BeLi$_2$Se$_4$Sn (space group I$\bar{4}$, no. 82) / r2SCAN+D3(BJ) / mean electronic relative permittivity 5.523 / long-wavelength refractive index (mean over directions) 2.350 / birefringence (extraordinary less ordinary index) 0.106
CoInPtSc (space group F$\bar{4}$3m, no. 216) / GAM / net magnetic moment 0.3 μB/atom
PdRh3 (space group P-6m2) / PBEsol / phonon-limited resistivity at 300 K 14 μΩ cm
KNaS (space group P6$_3$/mmc, no. 194) / MACE-MPA-0 (machine-learned potential) / lowest optical phonon at the zone centre (negative if imaginary) 31.23 cm⁻¹
Al$_9$Nb$_2$Ti (space group Fmmm, no. 69), at 7.5 GPa / PET-OMat-S (machine-learned potential) (remark: without LO-TO splitting) / highest zone-center phonon frequency 409 cm-1
InS (space group R-3m), -3% biaxial strain in the (0001) plane / PET-OMAD-S+D3(BJ) (machine-learned potential) (remark: without LO-TO splitting) / highest zone-center phonon frequency 327 cm-1; vs experiment: unstrained InS (Pnnm): highest zone-centre phonon = 317.6 cm⁻¹ (single crystal, 300 K, Raman scattering)
CGe$_3$SnZr$_3$ (space group P3m1, no. 156) / PET-OMAD-S (machine-learned potential) / formation energy 0.2 eV/atom
HgS$_2$Sn (space group P4/mmm, no. 123) / PBEsol / calculated band gap 0.0 eV
LiSbTe$_2$ (space group R$\bar{3}$m, no. 166) / PBEsol (remark: doubtful) / static dielectric constant 101
Br$_6$GeK$_2$Pb (space group R3, no. 146), at 3 GPa / DD-PBE0 / calculated band gap 3.0 eV
Co$_2$Mg$_2$Y (space group I4/mmm, no. 139) / PBEsol / lowest optical phonon at the zone centre (negative if imaginary) 112.5 cm⁻¹
wurtzite CdS, +3% biaxial strain in the (0001) plane / PBEsol on HSE06 bands + SOC / electron mobility at 300 K (mean over directions) 345.4 cm²/(V s) / electron mobility at 300 K (in the strained plane, on average) 359.8 cm²/(V s) / electron mobility at 300 K (normal to the strained plane) 316.6 cm²/(V s) / hole mobility at 300 K (mean over directions) 29.18 cm²/(V s) / hole mobility at 300 K (in the strained plane, on average) 18.75 cm²/(V s) / hole mobility at 300 K (normal to the strained plane) 50.04 cm²/(V s); vs experiment: CdS (P63mc): electron mobility = 300 cm²/(V s) (1.4e+17 carriers per cm³, 300 K, Hall mobility, d.c. Hall effect); unstrained CdS (wurtzite, P63mc): hole mobility = 50 cm²/(V s) (300 K)
CdFHO (space group Pmn2$_1$, no. 31) / SevenNet-0 (machine-learned potential) / formation energy -1.5 eV/atom
Au$_3$MnS$_4$ (space group I$\bar{4}$2m, no. 121) / HSE06 (remark: doubtful) / volume 22 Å³/atom
LaPdPt$_4$ (space group Cmmm, no. 65) / HSE06 / calculated band gap 0.0 eV
Bi$_2$Se$_6$Sr (space group P$\bar{3}$1m, no. 162) / PBEsol+D3(BJ) / density of states within about 0.2 eV of the Fermi level 0.520 states/eV per atom